DFT results

[BLYP] tetragonal N2 Ti1 Zr1 in No. 123, (110) face, film thickness 6.6 Å: density of states within about 0.2 eV of the Fermi level = 0.426 states/eV per atom
[GGA-PBE] PdNiSi2 in P21/m: density of states within about 0.2 eV of the Fermi level = 0.347 states/eV per atom
[AM05] alpha-Sn in Fd-3m (remark: doubtful): density of states within about 0.2 eV of the Fermi level = 0.053 states/eV per atom
[GGA-PBE] L11 PtCo in R-3m: density of states within about 0.2 eV of the Fermi level = 1.101 states/eV per atom, mean Fermi velocity = 3.781 10⁵ m/s, spin polarisation near the Fermi level = -66.65 %, largest spin moment on one atom = 1.905 μB [lab value: PtCo (P4/mmm): ordered moment 1.7 μB (powder, for Co, neutron diffraction)]
[rev-vdW-DF2] tetragonal Cu1 S2 Sn1 in No. 99, isolated sheet, 2-layer-thick film (remark: doubtful: the k-mesh, or the interpolation on it, may be too coarse): density of states within about 0.2 eV of the Fermi level = 0.399 states/eV per atom
[GGA-PBEsol] β-Co, (001) face, film thickness 12.1 Å: density of states within about 0.2 eV of the Fermi level = 1.159 states/eV per atom, spin polarisation near the Fermi level = -74.53 %, largest spin moment on one atom = 1.812 μB
[PBE+D3(BJ)] PdTaNbS6 in Cm, sheet, 2 layers: density of states within about 0.2 eV of the Fermi level = 0.164 states/eV per atom
[GGA-PBEsol] orthorhombic B2 Co1 Mn1 Ni2 in No. 42, (110) face, film thickness 5.4 Å: density of states within about 0.2 eV of the Fermi level = 0.741 states/eV per atom, spin polarisation near the Fermi level = -1.35 %, largest spin moment on one atom = 3.247 μB